Computed values

Formula; Space group; System; Theory; Remark; Highest Γ-point phonon frequency [cm^-1]; experiment
GaSeBr; P21/m; -; rVV10; without LO-TO splitting; 304; -
N₂PRb; Fd-3m, No. 227; -; HSE; without LO-TO splitting; 1302; -
Bi₄MgO₈; P-1, No. 2; -; HSE; without LO-TO splitting; 590; -
SiW; P4/nmm, No. 129; uniaxial strain ε = +2% along [100]; GGA-PBEsol; without LO-TO splitting; 382; -
CsCu3S2; C2/m; on the lattice of TlCu3S2; HSE; without LO-TO splitting; 326; -
PbSe₂Te₂Zn₃; Amm2, No. 38; -; GGA-PBEsol; without LO-TO splitting; 217; -
AgS₂Y; C2, No. 5; -; PET-OMat-S+D3(BJ) (machine-learned potential); without LO-TO splitting; 293; -
CaMgS₂; R-3m, No. 166; -; PET-OMAD-S (machine-learned potential); without LO-TO splitting; 315; -
Bi₂HfRu₂Zr; P-4m2, No. 115; -; r²SCAN; without LO-TO splitting; 190; -
Hf3Ga5; Pmmm; -; PET-MAD-S 1.6 (machine-learned potential); without LO-TO splitting; 219; -
CdTe (cadmium telluride); -; +1.6% axial strain along [110] at fixed cross-section; bond-order (force field); without LO-TO splitting; 181; unstrained CdTe (F-43m): highest zone-centre phonon = 141 cm⁻¹ (Raman scattering)
Pb₅Si₃; P-43m, No. 215; -; r²SCAN; without LO-TO splitting; 288; -